[GGA-PBEsol] YbVO4 [I41/amd] (remark: 4f moments left out): net magnetic moment μ = 0.00 μ_B/atom
[GGA-PBEsol] ErMn2Ge2 [I4/mmm]: net magnetic moment μ = 1.30 μ_B/atom
[GGA-PBEsol] Y3Co2Zn(1 1 0) surface [P4/mmm], 7.1 Å thick layer: net magnetic moment μ = 0.00 μ_B/atom
[GGA-PBEsol] LaRuSbO6 [P312]: net magnetic moment μ = 0.22 μ_B/atom
[GGA-PBEsol] K2MnH6 [Fm-3m]: net magnetic moment μ = 0.33 μ_B/atom
[HSE12] CrIr5 [Cmmm]: net magnetic moment μ = 0.15 μ_B/atom
[PBEsol+SOC] MoCo2Al(1 1 0) surface [Fm-3m], 4.1 Å thick layer: net magnetic moment μ = 0.16 μ_B/atom
[HSE] Tl2ReCl2Br4(1 1 0) surface [C2/m], 17.2 Å thick layer (remark: not the ground state): net magnetic moment μ = 0.33 μ_B/atom
[r2SCAN+D3(BJ)-ATM] Rb4IrO4 [I4/m] (remark: not the ground state): net magnetic moment μ = 0.33 μ_B/atom
[r²SCAN] MnAu2Ag6(0 0 1) surface [C2/m], 6.0 Å thick layer: net magnetic moment μ = 0.49 μ_B/atom
[GGA-PBEsol] Rb2OsF6(1 1 0) surface [Fm-3m], 12.2 Å thick layer: net magnetic moment μ = 0.22 μ_B/atom
[AM05] CoGaGe, (110) thin film, approximately 10 Å thick, indexed in the ordered unit cell, with Fe on the outermost Co sites: net magnetic moment μ = 0.21 μ_B/atom
[GGA-PBEsol] SmCoGe, (100) thin film, thickness ~11 Å, Si replacing the outermost Ge atoms (remark: doubtful): net magnetic moment μ = 1.80 μ_B/atom
[r²SCAN] CrMn2C(1 1 0) surface [Cmcm], 5.1 Å thick layer (remark: doubtful): net magnetic moment μ = 1.00 μ_B/atom
[r²SCAN] InCrBF6 [P1]: net magnetic moment μ = 0.44 μ_B/atom
[HSE12] Eu2CN2Cl2 [C2/m]: net magnetic moment μ = 2.00 μ_B/atom
[GGA-PBEsol] RuCoNi(0 1 0) surface [Pmm2], 12.5 Å thick layer: net magnetic moment μ = 0.59 μ_B/atom
[r²SCAN] MoGaO4 [I41md]: net magnetic moment μ = 0.17 μ_B/atom
[HSE] Fe3Pd5 [P4/mmm]: net magnetic moment μ = 1.44 μ_B/atom
[GGA-PBEsol] Mg2Eu, (10-10) thin film, thickness ~11 Å, Sr replacing the outermost Eu atoms: net magnetic moment μ = 1.23 μ_B/atom
[r²SCAN] USbTe [P4/nmm]: net magnetic moment μ = 0.88 μ_B/atom [experiment: saturation moment per atom = 0.6433 μB (2 K, vibrating-sample magnetometry)]
[GGA-PBEsol] FeBi2HfO6(0 1 0) surface [P2_1/c], 12.0 Å thick layer: net magnetic moment μ = 0.40 μ_B/atom
[GGA-PBEsol] Mn2AlGaGe2 [Imma]: net magnetic moment μ = 0.55 μ_B/atom
[r²SCAN] Zr3Cr2N5(1 0 0) surface [C2/m], 13.1 Å thick layer: net magnetic moment μ = 0.59 μ_B/atom